{"formula": "scheelite-type BaWO4", "sg": "I4_1/a", "xc": "SCAN", "elastic constant C33 [GPa]": 82.5, "elastic constant C44 [GPa]": 29.6, "elastic constant C66 [GPa]": 40.1}
{"formula": "cubic SrTiO3", "sg": "Pm-3m", "xc": "optB86b-vdW", "isotropic shear modulus [GPa]": 117, "isotropic Young's modulus [GPa]": 288, "isotropic Poisson's ratio": 0.235, "elastic constant C11 [GPa]": 340, "elastic constant C12 [GPa]": 102, "elastic constant C13 [GPa]": 102, "experiment": "shear modulus = 117 GPa (perovskite, isotropic aggregate), Young's modulus = 267 GPa, Poisson's ratio = 0.226 (perovskite, 298 K, Hill average of single-crystal elastic constants, ultrasonic pulse), C11 = 311.6 GPa (cubic perovskite, single crystal, 295 K, resonant ultrasound spectroscopy), C12 = 100.64 GPa (cubic, single crystal, 298 K)"}
{"formula": "α-FeP4", "xc": "PBE+D3", "lattice constant a [Å]": 4.569, "lattice constant b [Å]": 13.543, "lattice constant c [Å]": 6.937, "cell angle β [degrees]": 101.49}
{"formula": "1T-VSe2", "xc": "PBE", "remark": "the same as without the splitting, since it is a metal in PBE", "highest phonon at Γ with LO-TO splitting [cm⁻¹]": 341}
{"formula": "Nb3Se5Cl7", "sg": "P2_1/m", "xc": "r2SCAN-L", "lattice constant a [Å]": 8.021, "lattice constant b [Å]": 12.704, "lattice constant c [Å]": 8.270, "cell angle β [degrees]": 108.16}
{"formula": "B1 RbCl", "xc": "HSE06+D3", "bulk modulus [GPa]": 18, "experiment": "bulk modulus = 15.6 GPa (NaCl structure, 298 K, adiabatic)"}
{"formula": "Ca10Ge16B6O51", "sg": "Pba2", "case": "using the r²SCAN-relaxed structure", "xc": "G0W0 from r2SCAN", "calculated least direct gap [eV]": 6.20}
{"formula": "TlInP2Se6", "sg": "P-1", "xc": "BLYP", "remark": "it relaxed far from the starting structure", "lattice constant a [Å]": 6.812, "lattice constant b [Å]": 9.108, "lattice constant c [Å]": 13.555, "cell angle α [degrees]": 109.44, "cell angle β [degrees]": 99.25, "cell angle γ [degrees]": 97.93}
{"formula": "chromium arsenide CrAs", "sg": "Pnma", "xc": "HSE06", "formation energy [eV/atom]": -0.41}
{"formula": "spinel CdFe2O4", "sg": "Fd-3m", "xc": "optB88-vdW", "formation energy [eV/atom]": -1.35, "experiment": "formation enthalpy = -1069.8 kJ/mol, or -1.584 eV/atom"}
{"formula": "titanium germanide Ti5Ge3", "sg": "P6_3/mcm", "xc": "HSEsol", "lattice constant a [Å]": 7.458, "lattice constant c [Å]": 5.129, "experiment": "a = 7.56, c = 5.23 Å (D8_8)"}
{"formula": "spinel CuRh2S4", "xc": "AM05", "magnetic moment [μB/atom]": 0.00}
{"formula": "scheelite-type CaMoO4", "sg": "I4_1/a", "xc": "B3LYP", "remark": "the highest polar mode's", "TO phonon at Γ [cm⁻¹]": 799}
{"formula": "MgAgAs-type ErPdSb", "xc": "OFR2", "volume [Å³/atom]": 22.6}
{"formula": "cubic perovskite TlMnCl3", "sg": "Pm-3m", "xc": "r2SCANh", "elastic constant C33 [GPa]": 68.4, "elastic constant C44 [GPa]": 17.9, "elastic constant C66 [GPa]": 17.9}
{"formula": "rhodochrosite (MnCO3)", "xc": "PBE", "bulk modulus [GPa]": 94, "experiment": "bulk modulus = 107 GPa (calcite structure, powder, 300 K, high-pressure energy-dispersive XRD)"}
{"formula": "pyrite-type MnTe2", "sg": "Pa-3", "xc": "r²SCAN", "volume [Å³/atom]": 28.0, "experiment": "volume = 27.89 Å³/atom (diffraction)"}
{"formula": "ZrGeTe4", "sg": "Cmc2_1", "xc": "HSEsol", "volume [Å³/atom]": 29.2, "experiment": "volume = 29.04 Å³/atom (150 K, diffraction)"}
{"formula": "zircon (ZrSiO4)", "xc": "PET-MAD, Reuss's bound at 300 K, on a structure that the potential relaxed and DFT didn't", "bulk modulus [GPa]": 207, "experiment": "bulk modulus = 227 GPa (zircon)"}
{"formula": "cesium mercury tin selenide Cs2HgSn3Se8", "sg": "P2_12_12_1", "xc": "PBE0", "calculated band gap [eV]": 2.85, "experiment": "band gap = 1.96 eV (orthorhombic)"}
{"formula": "CeRhIn5 intermetallic", "sg": "P4/mmm", "xc": "revPBE+D3", "formation energy [eV/atom]": -0.42}
{"formula": "LiOH", "sg": "P4/nmm", "xc": "B3LYP", "lattice constant a [Å]": 3.534, "lattice constant c [Å]": 4.772, "experiment": "a = 3.557, c = 4.349 Å (tetragonal)"}
{"formula": "erbium vanadium oxide ErVO4", "sg": "I4_1/amd", "xc": "r2SCAN0", "remark": "4f levels left out", "calculated least direct gap [eV]": 5.68}
{"formula": "Re2P", "sg": "Pnma", "xc": "optB86b-vdW", "bulk modulus [GPa]": 308, "experiment": "bulk modulus = 304 GPa (powder)"}